Computed values

Ag$_2$ZnSiSe$_4$ [P1, no. 1]
functional: r2SCAN+D3(BJ)
remark: doubtful: it includes the strain energy of another functional's geometry
energy relative to the ordered I$\bar{4}$ structure: 38.75 meV atom⁻¹

VCu$_2$Ge [P4/mmm, no. 123]
functional: PBE
electronic DOS in a window of about ±0.2 eV centered on the Fermi energy: 0.557 states/eV per atom
mean magnitude of the group velocity on the Fermi surface: 3.148 10⁵ m/s

ReO3-type WO$_3$, +1.5% biaxial strain in the (001) plane
functional: PET-OMat-S (machine-learned potential)
volume per atom: 15 A^3/atom
expt.: unstrained WO3 (P21/c): volume 13.24 Å³/atom (diffraction)

FeNiB [Fmmm], -3% biaxial strain in the (010) plane, other dimensions held
functional: optB88-vdW
total magnetic moment per atom: 0.5 Bohr magnetons per atom

Gd$_3$Ni$_4$Si$_4$ [Immm, no. 71]
functional: PBE+U
total magnetic moment per atom: 2.0 Bohr magnetons per atom

PbSi$_2$C$_2$Sn [P3m1, no. 156], -2.4% uniaxial strain along [0001]
functional: rev-vdW-DF2
remark: doubtful
E$_{strain}$: 3.148 meV atom⁻¹

Ga$_2$CS [R3m, no. 160], +2% uniaxial strain along [0001]
functional: MACE-MPA-0 (machine-learned potential)
volume per atom: 16 A^3/atom

Ta3VO10 [Pm]
functional: PBEsol
formation enthalpy: -2.7 eV per atom

Ta$_3$Al$_5$ [P4/mmm, no. 123]
functional: PBE
electronic DOS in a window of about ±0.2 eV centered on the Fermi energy: 0.445 states/eV per atom
Voigt–Reuss–Hill shear modulus: 66.33 GPa
Young's modulus (Voigt–Reuss–Hill average): 172.1 GPa
elastic tensor component C$_{11}$: 192.6 GPa
elastic tensor component C$_{12}$: 154.4 GPa
elastic tensor component C$_{13}$: 93.70 GPa

LaCd$_4$ [I4/mmm, no. 139], +1.8% shear strain between [100] and [001]
functional: PET-OMAD-S (machine-learned potential)
E$_{strain}$: 0.750 meV atom⁻¹
shear stress τ: 0.514 GPa

NaLi$_2$H$_3$ [P$\bar{3}$m1, no. 164]
functional: MACE-MPA-0 (machine-learned potential)
volume per atom: 10 A^3/atom

YMoSi [P4/nmm, no. 129]
functional: PBEsol
remark: without LO-TO splitting
highest Γ-point phonon frequency: 348 cm⁻¹

YScGa$_2$N$_4$ [I$\bar{4}$, no. 82]
functional: PBEsol
computed bandgap: 2.5 eV

Pd$_2$NiB$_3$ [Cmcm, no. 63], +3% uniaxial strain along [010]
functional: PBEsol
a: 3.140 angstrom
lattice constant b: 23.87 angstrom
unit-cell parameter c: 3.031 angstrom
crystal density: 8.890 g/cm^3
mean NN distance: 1.999 angstrom
shortest B nearest-neighbour distance: 1.750 angstrom

bcc Fe [Im-3m]
functional: AM05
bulk modulus K: 228 GPa
expt.: bulk modulus 168 GPa

Cd$_2$Ta$_2$O$_7$ [Fd$\bar{3}$m, no. 227], -1.5% biaxial strain in the (001) plane
functional: HSE06@PBE
computed bandgap: 3.6 eV
expt.: unstrained Cd2Ta2O7 (Fd-3m): band gap 3.35 eV

ScIn$_2$YN$_4$ [C2/m, no. 12]
functional: LDA
computed min. direct gap: 1.876 eV

Be12Pt [I4/mmm]
functional: PET-OMat-S (machine-learned potential)
formation enthalpy: -0.1 eV per atom

VReS2Te2 [P-6m2], on the lattice of MoReS2Te2
functional: vdW-DF-C09
total magnetic moment per atom: 0.1 Bohr magnetons per atom

rock-salt LuS
functional: MACE-MPA-0 (machine-learned potential)
remark: without LO-TO splitting
highest Γ-point phonon frequency: 259 cm⁻¹

Nb2MnCoSb2 [R3m]
functional: LDA
computed bandgap: 0.3 eV

InGaAlSb3 [P3m1], +1% biaxial strain in the (0001) plane
functional: PBE
E$_{strain}$: 1.805 meV atom⁻¹
direction-averaged in-plane stress σ$_{ip}$ (positive for tension): 0.913 GPa

RhCoAl$_2$ [P4/mmm, no. 123], -1.5% uniaxial strain along [100]
functional: SCAN
electronic DOS in a window of about ±0.2 eV centered on the Fermi energy: 0.335 states/eV per atom
mean magnitude of the group velocity on the Fermi surface: 3.710 10⁵ m/s

Al4Se3Te3 [P2/m], +1.5% biaxial strain in the (001) plane, other dimensions held
functional: LDA
electronic DOS in a window of about ±0.2 eV centered on the Fermi energy: 0.160 states/eV per atom

ZrNbZn$_2$ [Amm2, no. 38]
functional: PET-OMat-S (machine-learned potential)
formation enthalpy: -0.1 eV per atom

Pb$_2$MgIrO$_6$ [Fm$\bar{3}$m, no. 225]
functional: PBE
formation enthalpy: -1.3 eV per atom

MnZn$_6$ [Cmmm, no. 65]
functional: PBEsol
crystal density: 7.350 g/cm^3
mean NN distance: 2.575 angstrom
a: 6.585 angstrom
lattice constant b: 7.907 angstrom
unit-cell parameter c: 3.881 angstrom
mean Zn-site bond distance (CN = 11): 2.690 angstrom

ω-Zr [P6/mmm, no. 191]
functional: PBEsol
crystal density: 6.815 g/cm^3
mean NN distance: 2.952 angstrom
a: 4.974 angstrom
unit-cell parameter c: 3.112 angstrom
average distance from the Zr site to the atoms in its nearest-neighbour shell: 3.175 angstrom
expt.: density 6.59 g/cm³ (ω), a = 5.036, c = 3.109 Å (ω (hexagonal), metastable after pressure release)

WZr$_2$TaSi$_4$ [Pmmm, no. 47]
functional: PET-OMAD-S (machine-learned potential)
volume per atom: 16 A^3/atom

In$_5$GaTe$_4$Se$_2$, freestanding sheet, +3% biaxial strain in its plane
functional: PBEsol
ionization energy: 5.4 eV

cubic Co$_3$O$_4$
functional: AM05
largest on-site spin moment: 2.118 μB
expt.: ordered moment 3.26 μB (for Co²⁺ on the tetrahedral site, at 4.2 K, by neutron diffraction)

ZnMn$_2$Se$_4$ [Fd$\bar{3}$m, no. 227], +1% uniaxial strain along [001]
functional: PBEsol
crystal density: 5.695 g/cm^3
mean NN distance: 2.455 angstrom
shortest Mn nearest-neighbour distance: 2.520 angstrom
first-shell Mn bond distance (max.): 2.535 angstrom
mean transverse normal strain: -0.388 %